Calculated properties

crystal & symmetry & case & method & remark & theoretical least direct gap [eV] & observed \\
\hline
chalcopyrite AgInSe2 & I-42d & - & HSE06+D3 & - & 1.00 & band gap 1.2 eV (powder, optical band gap) \\
K2CuIn3Se6 & C2/c & on the r2SCAN+rVV10 structure & r2SCAN0 & - & 2.75 & - \\
wolframite-type MgWO₄ & P2/c, monoclinic & at the r2SCAN geometry & DD-r2SCANH with spin-orbit coupling & - & 5.93 & band gap 4.06 eV (wolframite, monoclinic) \\
rock-salt CsH & Fm-3m, cubic & - & HSE & - & 3.27 & band gap 4.4 eV (at zero pressure) \\
D-type Er₂S₃ & - & - & PBE+D3 & 4f levels left out & 1.37 & band gap 2.58 eV (monoclinic, single crystal) \\
CsCl-type CsBr & Pm-3m & on the r2SCAN+rVV10 structure & LC-ωPBE & - & 10.88 & band gap 7.3 eV \\
SmAlO₃ & Pnma, orthorhombic & - & revTPSS & 4f levels left out & 4.50 & - \\
cotunnite-type SnCl2 & Pnma & - & r2SCAN+D3 & - & 3.61 & band gap 3.9 eV \\